Compound, Space group, Theory, Cell volume per atom [Å³ per atom], lab value
disodium peroxide (Na2O2), P-62m, RPBE, 13.7, volume = 12.40 Å³/atom (diffraction)
α-calcium metal, -, BEEF-vdW, 43.0, volume = 43.34 Å³/atom (diffraction)
Lu5Ge3, P63/mcm, SCAN, 22.3, -
B2 TiOs, Pm-3m, RPBE, 15.1, volume = 14.61 Å³/atom (diffraction)